Computed values

Mg3Y4Ru2 (P2/m), (110) surface, 6.8 Å film / GGA-PBEsol / surface energy per unit area: 1.17 J/m^2
CrGe (P6/mmm), (10-10) surface, 14.3 Å film / r²SCAN / average nearest-neighbor distance: 2.424 Å / slab thickness between the outermost nuclei: 13.02 Å / shortest interatomic distance d_min: 2.295 Å
Cu₂ZnO₄ (I4₁/amd), Cd_Zn, 1/4 substitution / GGA-PBEsol (remark: not the ground state; doubtful: the moment doesn't fit the electron count, so bands are partly filled on this k-mesh) / electronic density of states near the Fermi level (within about 0.4 eV): 0.556 states/eV per atom / spin polarization around the Fermi energy: 16.69 % / total spin magnetic moment of the cell: 13.14 μB / maximum local spin moment: 0.806 μB
Zr₂S₃Se (C2/m), 2D form, 1-layer-thick film / rVV10 / ionization energy: 6.22 eV [measured: ZrS1.5Se0.5 (alloy, P-3m1): ionisation energy 6.74 eV ((001) face, photoemission threshold)]
Zr₄CuC₂ (Cmcm) / HSE / electronic density of states near the Fermi level (within about 0.4 eV): 0.436 states/eV per atom
LuOBr, 2D form / HSE / EA: 2.83 eV
BaAsF (001) (Cmcm), thickness t = 10.7 Å / r²SCAN / surface energy per unit area: 0.43 J/m^2
Hf6ZrCN6 (R3m), neutral N vacancy (site 3 of 6), 56-atom cell, from the pure elements / r2SCAN+SOC (remark: doubtful: it includes the strain energy of another functional's geometry) / formation enthalpy: 3.49 eV